{"formula": "Br2Pb2Se", "sg": "P-3m1", "xc": "r²SCAN+rVV10", "volume [A^3/atom]": 33}
{"formula": "bismuth vanadate (BiVO4)", "sg": "P21", "case": "spin-restricted", "xc": "r²SCAN+D3", "volume [A^3/atom]": 13, "experiment": "BiVO4 (Pbcn): volume = 13.51 Å³/atom (diffraction)"}
{"formula": "GeN4SnZn2", "sg": "Pmn21", "xc": "r²SCAN", "volume [A^3/atom]": 12}
{"formula": "PdPtSn4", "sg": "P4/mmm", "xc": "r²SCAN", "volume [A^3/atom]": 23}
{"formula": "CuRb3S4Ti", "sg": "C2", "xc": "DFT-LDA", "volume [A^3/atom]": 28}
{"formula": "SnS", "sg": "Cmc21", "xc": "r²SCAN+rVV10", "volume [A^3/atom]": 25, "experiment": "SnS (Pnma): volume = 24.19 Å³/atom (diffraction)"}
{"formula": "CGeNb3", "sg": "Cmcm", "xc": "GGA-PBEsol", "volume [A^3/atom]": 14}
{"formula": "sodium thiocyanate (NaSCN)", "sg": "Pca21", "xc": "GGA-PBEsol", "volume [A^3/atom]": 18, "experiment": "NaSCN (Pnma): volume = 19.36 Å³/atom (diffraction)"}
{"formula": "rock-salt YBi", "sg": "Fm-3m", "xc": "r²SCAN", "volume [A^3/atom]": 32}
{"formula": "CRh4Ru2Sc2", "sg": "I4/mmm", "xc": "r²SCAN+rVV10", "volume [A^3/atom]": 14}
{"formula": "As3Cd4Rb", "sg": "P4/mmm", "xc": "r²SCAN", "volume [A^3/atom]": 27, "experiment": "As3Cd4Rb (R-3m): volume = 26.70 Å³/atom (200 K, diffraction)"}
{"formula": "AsOsP", "sg": "Pmn21", "xc": "r²SCAN+rVV10", "volume [A^3/atom]": 16}
{"formula": "In12NTi2", "sg": "P-3m1", "xc": "r²SCAN+rVV10", "volume [A^3/atom]": 22}
{"formula": "tin(II) carbonate (SnCO3)", "sg": "R3m", "xc": "r²SCAN", "volume [A^3/atom]": 13}
{"formula": "Ge2I5Tl", "sg": "I4/mcm", "xc": "r²SCAN", "volume [A^3/atom]": 38}
{"formula": "AtHO3", "sg": "P212121", "xc": "r²SCAN+D4", "volume [A^3/atom]": 12}
{"formula": "CoInSc2", "sg": "P4/mmm", "xc": "r²SCAN", "volume [A^3/atom]": 19}
{"formula": "GeTe", "sg": "R-3m", "case": "no spin", "xc": "r²SCAN+rVV10", "volume [A^3/atom]": 28, "experiment": "GeTe (Fm-3m): volume = 27.27 Å³/atom (diffraction)"}
{"formula": "Al2GeS4", "sg": "P-3m1", "xc": "r²SCAN+rVV10", "volume [A^3/atom]": 21}
{"formula": "Y2CBr2", "sg": "R-3m", "xc": "HSE06+D3", "volume [A^3/atom]": 23}
{"formula": "BaBiPd", "sg": "P213", "xc": "r²SCAN", "volume [A^3/atom]": 32}
{"formula": "NaRhH3", "sg": "Pm-3m", "xc": "GGA-PBEsol", "volume [A^3/atom]": 9}
{"formula": "FO7Ta3", "sg": "P2/m", "xc": "r²SCAN+rVV10", "volume [A^3/atom]": 13}
{"formula": "magnesium metaphosphate (MgP2O6)", "sg": "C2/c", "xc": "r²SCAN", "volume [A^3/atom]": 11}